DFT results

With r2SCAN, we obtain for Ba5MoCr4O15 (space group Amm2) a largest spin moment on one atom of 2.600 μB.

Calculations on HgFeAl4Se8 (space group F-43m) with HSE06 yield a largest spin moment on one atom of 3.526 μB.

Calculations on K3V8O17 (space group Cm) with PBE+U yield a largest spin moment on one atom of 1.810 μB.

Calculations on GdS (space group Fm-3m) (+3% biaxial (11-20) strain at constant perpendicular cell length) with PBEsol yield a largest spin moment on one atom of 6.716 μB, an energy relative to the unstrained cell of 23.65 meV/atom and a mean in-plane stress, positive in tension of 5.735 GPa.

With PBE+U, we obtain for NiGaAlO4 (space group Imma) a largest spin moment on one atom of 1.810 μB.

Calculations on Ag2Ni3VO8 (space group Cc) with r2SCAN yield a largest spin moment on one atom of 1.630 μB.

Calculations on Ba3LaCrO6 (space group R-3c) with r2SCAN yield a largest spin moment on one atom of 2.850 μB.

With PBE, we obtain for Mn3Sn (space group P6_3/mmc) (+1% biaxial (0001) strain at constant perpendicular cell length) a largest spin moment on one atom of 1.847 μB. As measured, unstrained Mn3Sn (P63/mmc) has an ordered moment of 3 μB (for Mn, by neutron diffraction).

With r2SCAN, we obtain for Ba3Ni2MoO9 (space group P6_3/mmc) a largest spin moment on one atom of 1.160 μB.

Calculations on Sr2Cu2CoO5 (space group C2) with PBE+U yield a largest spin moment on one atom of 2.480 μB.

With PBE, we obtain for VO2(R) (remark: doubtful) a largest spin moment on one atom of 1.051 μB.

With HSE03, we obtain for LaLuFe2O6 (space group R32) a largest spin moment on one atom of 3.963 μB.

Calculations on CaAgMnF6 (space group C2/c) with PBE+U yield a largest spin moment on one atom of 3.850 μB.

Calculations on MnBr2 (space group C2/m) with WC yield a largest spin moment on one atom of 4.279 μB. When MnBr2 (trigonal, P-3m1) is measured, the ordered moment is 5 μB (for Mn, 1.35 K).

Calculations on H4MnO2Cl2 (space group C2/m) with HSEsol yield a largest spin moment on one atom of 4.582 μB.

With PBE, we obtain for Mn3Co6Ga2Ge (space group P-3m1) (under uniaxial strain of -4.5% in the [11-20] direction) a largest spin moment on one atom of 2.830 μB and a uniaxial stress, positive in tension of -10.89 GPa.

With PBE, we obtain for Lu3Co3Bi4 (space group I-43d) a largest spin moment on one atom of 0.590 μB.

With PBE, we obtain for K3MoBr6 (space group Fm-3m) (in the K3MoCl6 lattice) a largest spin moment on one atom of 2.477 μB.

Calculations on Li4MnF8 (space group P2) with PBE+U yield a largest spin moment on one atom of 2.980 μB.

Calculations on La2FeAlO6 (space group P4/mmm) with r2SCAN (remark: doubtful) yield a largest spin moment on one atom of 3.716 μB.

Calculations on Li2CdFeO3 (space group P4_2/mnm) with PBE+U yield a largest spin moment on one atom of 3.740 μB.

With PBE, we obtain for Y6Ni2Cd (space group Immm) a largest spin moment on one atom of 0.000 μB.

With PBE, we obtain for MgCoO2 (space group P3m1) (remark: not the ground state) a largest spin moment on one atom of 2.547 μB.

With PBE+U, we obtain for MgEu2Hg2 (space group P4/mbm) a largest spin moment on one atom of 6.810 μB.

With r2SCAN, we obtain for CdHgMn2S4 (space group P3m1) (in the CdHgZn2S4 lattice) a largest spin moment on one atom of 4.245 μB.

With vdW-DF-C09, we obtain for LiFeNbO4 (space group Imma) a largest spin moment on one atom of 3.583 μB.

Calculations on a sheet of NiBr2 (on the lattice of NiCl2) with PBEsol yield a largest spin moment on one atom of 1.364 μB.

With PBE+U, we obtain for NaMnP2O7 (space group P-1) a largest spin moment on one atom of 3.920 μB.

With PBE, we obtain for Li2FeRh2C2 (space group Pbam) a largest spin moment on one atom of 0.000 μB.

With SCAN, we obtain for α-BiFeO3 ((0001) in-plane biaxial strain of -2.25%) a largest spin moment on one atom of 3.947 μB. When unstrained BiFeO3 (R3c) is measured, the ordered moment is 3.8 μB (for Fe, approximate).

Calculations on RbFeF4 (space group P4/mmm) (+3% biaxial (001) strain at constant perpendicular cell length) with r2SCAN (remark: doubtful: the result may have an error that comes from the set-up or the analysis) yield a largest spin moment on one atom of 3.934 μB.

With PBE, we obtain for SrMnCu9P4 (space group C2/m) a largest spin moment on one atom of 3.120 μB.